First-principles data

Boltzmann equation in r2SCAN predicts that Lu2O4 (space group C2/m, monoclinic) has a Wigner coherence term as a fraction of the total lattice thermal conductivity at room temperature (r2SCAN, Boltzmann transport) of 0.75 %, a lattice thermal conductivity anisotropy κ_max/κ_min at room temperature (r2SCAN) of 1.2, a lowest directional κ_L at room temperature (r2SCAN) of 18.12 W/mK, a mean phonon Γ/ω (r2SCAN, 300 K) of 1.1 % and a r2SCAN BTE lattice thermal conductivity at room temperature, averaged over x, y and z of 20.81 W/mK.
Boltzmann equation in r2SCAN+rVV10 gives digallium pentatelluride (space group Pnnm, orthorhombic) a Wigner coherence term as a fraction of the total lattice thermal conductivity at room temperature (r2SCAN, Boltzmann transport) of 2.87 %, a κ_L anisotropy (max/min) at room temperature from the r²SCAN phonon BTE of 3.07, a minimum principal component of κ_ph(300 K) from the BTE at the r²SCAN level of 1.60 W/mK, an average relative linewidth ⟨Γ/ω⟩ at room temperature from the r2SCAN phonon Boltzmann equation of 1.52 % and a r2SCAN BTE lattice thermal conductivity at room temperature, averaged over x, y and z of 2.88 W/mK.
Boltzmann equation in r2SCAN+rVV10 predicts that InGeSe3 (space group P-31m, trigonal) has a Wigner coherence term as a fraction of the total lattice thermal conductivity at room temperature (r2SCAN, Boltzmann transport) of 4.00 %, a κ_L anisotropy (max/min) at room temperature from the r²SCAN phonon BTE of 3.55, a minimum principal component of κ_ph(300 K) from the BTE at the r²SCAN level of 1.29 W/mK, an average relative linewidth ⟨Γ/ω⟩ at room temperature from the r2SCAN phonon Boltzmann equation of 1.90 % and an isotropically averaged lattice contribution to the thermal conductivity at room temperature (vdW-corrected r2SCAN) of 3.5 W/mK.
Boltzmann equation in r2SCAN gives Al5C3N (space group P63/mmc, hexagonal) a Wigner coherence term as a fraction of the total lattice thermal conductivity at room temperature (r2SCAN, Boltzmann transport) of 4.08 %, a κ_L anisotropy (max/min) at room temperature from the r²SCAN phonon BTE of 1.06, a minimum principal component of κ_ph(300 K) from the BTE at the r²SCAN level of 15.15 W/mK, an average relative linewidth ⟨Γ/ω⟩ at room temperature from the r2SCAN phonon Boltzmann equation of 1.97 % and a r2SCAN BTE lattice thermal conductivity at room temperature, averaged over x, y and z of 15.76 W/mK.
Boltzmann equation in r2SCAN+rVV10 gives ZnAlSbTe (space group R3m) a Wigner coherence term as a fraction of the total lattice thermal conductivity at room temperature (r2SCAN, Boltzmann transport) of 0.28 %, a κ_L anisotropy (max/min) at room temperature from the r²SCAN phonon BTE of 1.08, a minimum principal component of κ_ph(300 K) from the BTE at the r²SCAN level of 15.71 W/mK, an average relative linewidth ⟨Γ/ω⟩ at room temperature from the r2SCAN phonon Boltzmann equation of 0.66 % and a r2SCAN BTE lattice thermal conductivity at room temperature, averaged over x, y and z of 16.50 W/mK.
Boltzmann equation in r2SCAN+rVV10 gives InGeSe (space group R-3m) a Wigner coherence term as a fraction of the total lattice thermal conductivity at room temperature (r2SCAN, Boltzmann transport) of 0.37 %, a minimum principal component of κ_ph(300 K) from the BTE at the r²SCAN level of 1.93 W/mK and an average relative linewidth ⟨Γ/ω⟩ at room temperature from the r2SCAN phonon Boltzmann equation of 0.59 %.
Boltzmann equation in r2SCAN predicts that Al11InO17 (space group P63/mmc, hexagonal) has a Wigner coherence term as a fraction of the total lattice thermal conductivity at room temperature (r2SCAN, Boltzmann transport) of 14.43 % and an average relative linewidth ⟨Γ/ω⟩ at room temperature from the r2SCAN phonon Boltzmann equation of 1.81 %.
Boltzmann equation in r2SCAN+rVV10 gives Cd3HgSe4 (space group P63mc, hexagonal) a Wigner coherence term as a fraction of the total lattice thermal conductivity at room temperature (r2SCAN, Boltzmann transport) of 10.77 %, a κ_L anisotropy (max/min) at room temperature from the r²SCAN phonon BTE of 1.21, a minimum principal component of κ_ph(300 K) from the BTE at the r²SCAN level of 1.10 W/mK, a mean fractional phonon linewidth ⟨Γ/ω⟩ at room temperature from vdW-corrected r²SCAN of 3.1 % and a r2SCAN BTE lattice thermal conductivity at room temperature, averaged over x, y and z of 1.18 W/mK.
Measurements on WS2 (P63/mmc) find a thermal conductivity of 53 W/(m K) (bilayer). Boltzmann equation in r2SCAN+rVV10 gives 2H-WS2 (space group P63/mmc) a Wigner coherence term as a fraction of the total lattice thermal conductivity at room temperature (r2SCAN, Boltzmann transport) of 0.02 %, a κ_L anisotropy (max/min) at room temperature from the r²SCAN phonon BTE of 52.30, a minimum principal component of κ_ph(300 K) from the BTE at the r²SCAN level of 3.85 W/mK, an average relative linewidth ⟨Γ/ω⟩ at room temperature from the r2SCAN phonon Boltzmann equation of 0.13 % and an isotropically averaged lattice contribution to the thermal conductivity at room temperature (vdW-corrected r2SCAN) of 135.6 W/mK.
Boltzmann equation in r2SCAN gives triclinic tungsten trioxide (space group P-1, triclinic) a Wigner coherence term as a fraction of the total lattice thermal conductivity at room temperature (r2SCAN, Boltzmann transport) of 11.52 %, a κ_L anisotropy (max/min) at room temperature from the r²SCAN phonon BTE of 1.61, a minimum principal component of κ_ph(300 K) from the BTE at the r²SCAN level of 5.43 W/mK, an average relative linewidth ⟨Γ/ω⟩ at room temperature from the r2SCAN phonon Boltzmann equation of 1.79 % and a lattice thermal conductivity (κ_xx + κ_yy + κ_zz)/3 at room temperature in r2SCAN of 6.9 W/mK.
Boltzmann equation in r2SCAN+rVV10 gives MoB2S4 (space group R-3m, rhombohedral) a Wigner coherence term as a fraction of the total lattice thermal conductivity at room temperature (r2SCAN, Boltzmann transport) of 0.00 %, a mean fractional phonon linewidth ⟨Γ/ω⟩ at room temperature from vdW-corrected r²SCAN of 0.2 % and a r2SCAN BTE lattice thermal conductivity at room temperature, averaged over x, y and z of 93.42 W/mK.
Boltzmann equation in r2SCAN gives SnBe2SiP4 (space group I-4, tetragonal) a Wigner coherence term as a fraction of the total lattice thermal conductivity at room temperature (r2SCAN, Boltzmann transport) of 0.19 %, a κ_L anisotropy (max/min) at room temperature from the r²SCAN phonon BTE of 1.25, a minimum principal component of κ_ph(300 K) from the BTE at the r²SCAN level of 36.88 W/mK, an average relative linewidth ⟨Γ/ω⟩ at room temperature from the r2SCAN phonon Boltzmann equation of 0.32 % and a lattice thermal conductivity (κ_xx + κ_yy + κ_zz)/3 at room temperature in r2SCAN of 43.1 W/mK.
Experiment gives WSe2 (P63/mmc) a thermal conductivity of 2.2 W/(m K) (along c, 295 K, time-domain thermoreflectance). Boltzmann equation in r2SCAN+rVV10 gives 2H-tungsten diselenide a Wigner coherence term as a fraction of the total lattice thermal conductivity at room temperature (r2SCAN, Boltzmann transport) of 0.00 %, a κ_L anisotropy (max/min) at room temperature from the r²SCAN phonon BTE of 21.11, a minimum principal component of κ_ph(300 K) from the BTE at the r²SCAN level of 2.72 W/mK, an average relative linewidth ⟨Γ/ω⟩ at room temperature from the r2SCAN phonon Boltzmann equation of 0.20 % and an isotropically averaged lattice contribution to the thermal conductivity at room temperature (vdW-corrected r2SCAN) of 39.24 W/mK.
Boltzmann equation in r2SCAN predicts that CsInTeO3BrCl (space group P21/c, monoclinic) (remark: relaxed again to an a axis 8% shorter than its try's) has a Wigner coherence term as a fraction of the total lattice thermal conductivity at room temperature (r2SCAN, Boltzmann transport) of 56.50 %, a κ_L anisotropy (max/min) at room temperature from the r²SCAN phonon BTE of 2.05, a minimum principal component of κ_ph(300 K) from the BTE at the r²SCAN level of 0.20 W/mK, an average relative linewidth ⟨Γ/ω⟩ at room temperature from the r2SCAN phonon Boltzmann equation of 7.18 % and a lattice thermal conductivity (κ_xx + κ_yy + κ_zz)/3 at room temperature in r2SCAN of 0.33 W/mK.
Boltzmann equation in r2SCAN gives magnesium zirconate (space group R3c, rhombohedral) a Wigner coherence term as a fraction of the total lattice thermal conductivity at room temperature (r2SCAN, Boltzmann transport) of 3.54 %, a κ_L anisotropy (max/min) at room temperature from the r²SCAN phonon BTE of 1.10, a minimum principal component of κ_ph(300 K) from the BTE at the r²SCAN level of 10.27 W/mK, an average relative linewidth ⟨Γ/ω⟩ at room temperature from the r2SCAN phonon Boltzmann equation of 1.51 % and a r2SCAN BTE lattice thermal conductivity at room temperature, averaged over x, y and z of 10.60 W/mK.
Boltzmann equation in r2SCAN predicts that HfPt2O6 (space group P-31m, trigonal) has a Wigner coherence term as a fraction of the total lattice thermal conductivity at room temperature (r2SCAN, Boltzmann transport) of 0.58 %, a κ_L anisotropy (max/min) at room temperature from the r²SCAN phonon BTE of 1.52, a minimum principal component of κ_ph(300 K) from the BTE at the r²SCAN level of 23.17 W/mK, an average relative linewidth ⟨Γ/ω⟩ at room temperature from the r2SCAN phonon Boltzmann equation of 0.56 % and a r2SCAN BTE lattice thermal conductivity at room temperature, averaged over x, y and z of 31.22 W/mK.
Boltzmann equation in r2SCAN+rVV10 gives MgS (space group P63/mmc) a Wigner coherence term as a fraction of the total lattice thermal conductivity at room temperature (r2SCAN, Boltzmann transport) of 0.87 %, a κ_L anisotropy (max/min) at room temperature from the r²SCAN phonon BTE of 2.04, a lowest directional κ_L at room temperature (r2SCAN+vdW) of 14 W/mK, an average relative linewidth ⟨Γ/ω⟩ at room temperature from the r2SCAN phonon Boltzmann equation of 1.61 % and a r2SCAN BTE lattice thermal conductivity at room temperature, averaged over x, y and z of 18.82 W/mK.
Boltzmann equation in r2SCAN predicts that Zr2Ba3O7 (space group I4/mmm, tetragonal) has a Wigner coherence term as a fraction of the total lattice thermal conductivity at room temperature (r2SCAN, Boltzmann transport) of 14.00 %, a κ_L anisotropy (max/min) at room temperature from the r²SCAN phonon BTE of 1.89, a minimum principal component of κ_ph(300 K) from the BTE at the r²SCAN level of 1.97 W/mK, an average relative linewidth ⟨Γ/ω⟩ at room temperature from the r2SCAN phonon Boltzmann equation of 4.40 % and a lattice thermal conductivity (κ_xx + κ_yy + κ_zz)/3 at room temperature in r2SCAN of 3.1 W/mK.
Boltzmann equation in r2SCAN predicts that SnHfO4 (space group P21/c, monoclinic) has a Wigner coherence term as a fraction of the total lattice thermal conductivity at room temperature (r2SCAN, Boltzmann transport) of 3.82 %, a κ_L anisotropy (max/min) at room temperature from the r²SCAN phonon BTE of 1.32, a minimum principal component of κ_ph(300 K) from the BTE at the r²SCAN level of 9.37 W/mK, an average relative linewidth ⟨Γ/ω⟩ at room temperature from the r2SCAN phonon Boltzmann equation of 1.09 % and a lattice thermal conductivity (κ_xx + κ_yy + κ_zz)/3 at room temperature in r2SCAN of 11.0 W/mK.
Boltzmann equation in r2SCAN+rVV10 predicts that InZnAgTe3 (space group Cm, monoclinic) has a Wigner coherence term as a fraction of the total lattice thermal conductivity at room temperature (r2SCAN, Boltzmann transport) of 3.00 %, a κ_L anisotropy (max/min) at room temperature from the r²SCAN phonon BTE of 1.26, a minimum principal component of κ_ph(300 K) from the BTE at the r²SCAN level of 2.12 W/mK, an average relative linewidth ⟨Γ/ω⟩ at room temperature from the r2SCAN phonon Boltzmann equation of 2.90 % and an isotropically averaged lattice contribution to the thermal conductivity at room temperature (vdW-corrected r2SCAN) of 2.3 W/mK.
Boltzmann equation in r2SCAN+rVV10 gives Cr3FeTb4O12 (space group P2/m, monoclinic) a Wigner coherence term as a fraction of the total lattice thermal conductivity at room temperature (r2SCAN, Boltzmann transport) of 4.32 % and an average relative linewidth ⟨Γ/ω⟩ at room temperature from the r2SCAN phonon Boltzmann equation of 1.86 %.
Boltzmann equation in r2SCAN predicts that Hg2SnSiP4 (space group I-4) has a Wigner coherence term as a fraction of the total lattice thermal conductivity at room temperature (r2SCAN, Boltzmann transport) of 2.98 %, a κ_L anisotropy (max/min) at room temperature from the r²SCAN phonon BTE of 1.17, a minimum principal component of κ_ph(300 K) from the BTE at the r²SCAN level of 1.70 W/mK, an average relative linewidth ⟨Γ/ω⟩ at room temperature from the r2SCAN phonon Boltzmann equation of 1.42 %, a r2SCAN BTE lattice thermal conductivity at room temperature, averaged over x, y and z of 1.89 W/mK and an isotropically averaged lattice contribution to the thermal conductivity for a crystallite size of 20 nm at room temperature (DFT, r2SCAN) of 0.67 W/mK.
Boltzmann equation in r2SCAN gives CdHgTe2 (space group R3m, rhombohedral) a Wigner coherence term as a fraction of the total lattice thermal conductivity at room temperature (r2SCAN, Boltzmann transport) of 5.48 %, a κ_L anisotropy (max/min) at room temperature from the r²SCAN phonon BTE of 1.12, a minimum principal component of κ_ph(300 K) from the BTE at the r²SCAN level of 1.18 W/mK, an average relative linewidth ⟨Γ/ω⟩ at room temperature from the r2SCAN phonon Boltzmann equation of 5.40 % and a lattice thermal conductivity (κ_xx + κ_yy + κ_zz)/3 at room temperature in r2SCAN of 1.28 W/mK.
Boltzmann equation in r2SCAN+rVV10 predicts that AuBa2P (space group Cmcm, orthorhombic) has a Wigner coherence term as a fraction of the total lattice thermal conductivity at room temperature (r2SCAN, Boltzmann transport) of 19.52 %, a κ_L anisotropy (max/min) at room temperature from the r²SCAN phonon BTE of 1.45, a minimum principal component of κ_ph(300 K) from the BTE at the r²SCAN level of 0.54 W/mK, an average relative linewidth ⟨Γ/ω⟩ at room temperature from the r2SCAN phonon Boltzmann equation of 5.75 % and a r2SCAN BTE lattice thermal conductivity at room temperature, averaged over x, y and z of 0.65 W/mK.
Boltzmann equation in r2SCAN+D4 gives silicon monotelluride (space group Cmc21, orthorhombic) a Wigner coherence term as a fraction of the total lattice thermal conductivity at room temperature (r2SCAN, Boltzmann transport) of 0.24 %, an isotropically averaged lattice contribution to the thermal conductivity at room temperature (vdW-corrected r2SCAN) of 9.7 W/mK, an average relative linewidth ⟨Γ/ω⟩ at room temperature from the r2SCAN phonon Boltzmann equation of 0.79 %, a minimum principal component of κ_ph(300 K) from the BTE at the r²SCAN level of 1.34 W/mK and a κ_L anisotropy (max/min) at room temperature from the r²SCAN phonon BTE of 10.59.
Measurements on CaMg(CO3)2 (R-3) find a thermal conductivity of 5.3 W/(m K) (dolomite, at Earth-surface temperature). Boltzmann equation in r2SCAN predicts that dolomite calcium magnesium carbonate (space group R-3, rhombohedral) has a Wigner coherence term as a fraction of the total lattice thermal conductivity at room temperature (r2SCAN, Boltzmann transport) of 5.00 %, a κ_L anisotropy (max/min) at room temperature from the r²SCAN phonon BTE of 1.22, a minimum principal component of κ_ph(300 K) from the BTE at the r²SCAN level of 6.27 W/mK, an average relative linewidth ⟨Γ/ω⟩ at room temperature from the r2SCAN phonon Boltzmann equation of 1.80 % and a lattice thermal conductivity (κ_xx + κ_yy + κ_zz)/3 at room temperature in r2SCAN of 7.18 W/mK.
Boltzmann equation in r2SCAN predicts that lead sesquioxide (space group P21/c, monoclinic) has a Wigner coherence term as a fraction of the total lattice thermal conductivity at room temperature (r2SCAN, Boltzmann transport) of 19.19 %, a lattice thermal conductivity anisotropy κ_max/κ_min at room temperature (r2SCAN) of 1.2, a lowest directional κ_L at room temperature (r2SCAN) of 1.75 W/mK, a mean phonon Γ/ω (r2SCAN, 300 K) of 3.6 % and a r2SCAN BTE lattice thermal conductivity at room temperature, averaged over x, y and z of 1.99 W/mK.
Boltzmann equation in r2SCAN+rVV10 predicts that Mg2TeS (space group I-42d, tetragonal) has a Wigner coherence term as a fraction of the total lattice thermal conductivity at room temperature (r2SCAN, Boltzmann transport) of 1.38 %, a κ_L anisotropy (max/min) at room temperature from the r²SCAN phonon BTE of 1.04, a lowest directional κ_L at room temperature (r2SCAN+vdW) of 8.20 W/mK, an average relative linewidth ⟨Γ/ω⟩ at room temperature from the r2SCAN phonon Boltzmann equation of 0.85 % and a r2SCAN BTE lattice thermal conductivity at room temperature, averaged over x, y and z of 8.45 W/mK.
Experimentally, HfO2 (P21/c) has a thermal conductivity of 1.14 W/(m K) (monoclinic). Boltzmann equation in r2SCAN predicts that monoclinic HfO2 (space group P21/c) has a Wigner coherence term as a fraction of the total lattice thermal conductivity at room temperature (r2SCAN, Boltzmann transport) of 2.87 %, a κ_L anisotropy (max/min) at room temperature from the r²SCAN phonon BTE of 1.34, a lowest directional κ_L at room temperature (r2SCAN) of 10.3 W/mK, an average relative linewidth ⟨Γ/ω⟩ at room temperature from the r2SCAN phonon Boltzmann equation of 1.39 % and a r2SCAN BTE lattice thermal conductivity at room temperature, averaged over x, y and z of 12.34 W/mK.
Boltzmann equation in r2SCAN gives SmHfZr4GeNbO16 (space group P1, triclinic) a Wigner coherence term as a fraction of the total lattice thermal conductivity at room temperature (r2SCAN, Boltzmann transport) of 35.13 %, a κ_L anisotropy (max/min) at room temperature from the r²SCAN phonon BTE of 2.16, a minimum principal component of κ_ph(300 K) from the BTE at the r²SCAN level of 1.22 W/mK, an average relative linewidth ⟨Γ/ω⟩ at room temperature from the r2SCAN phonon Boltzmann equation of 3.37 % and a lattice thermal conductivity (κ_xx + κ_yy + κ_zz)/3 at room temperature in r2SCAN of 2.08 W/mK.
Boltzmann equation in r2SCAN+rVV10 predicts that chalcopyrite ZnSnN2 (space group I-42d) has a Wigner coherence term as a fraction of the total lattice thermal conductivity at room temperature (r2SCAN, Boltzmann transport) of 0.70 %, a κ_L anisotropy (max/min) at room temperature from the r²SCAN phonon BTE of 1.11, a minimum principal component of κ_ph(300 K) from the BTE at the r²SCAN level of 49.24 W/mK, an average relative linewidth ⟨Γ/ω⟩ at room temperature from the r2SCAN phonon Boltzmann equation of 0.38 % and an isotropically averaged lattice contribution to the thermal conductivity at room temperature (vdW-corrected r2SCAN) of 51.1 W/mK.
Boltzmann equation in r2SCAN+rVV10 predicts that Sn3Te2Se (space group Pnma, orthorhombic) has a Wigner coherence term as a fraction of the total lattice thermal conductivity at room temperature (r2SCAN, Boltzmann transport) of 13.69 %, a κ_L anisotropy (max/min) at room temperature from the r²SCAN phonon BTE of 2.50, a minimum principal component of κ_ph(300 K) from the BTE at the r²SCAN level of 0.58 W/mK, an average relative linewidth ⟨Γ/ω⟩ at room temperature from the r2SCAN phonon Boltzmann equation of 1.97 % and a r2SCAN BTE lattice thermal conductivity at room temperature, averaged over x, y and z of 0.97 W/mK.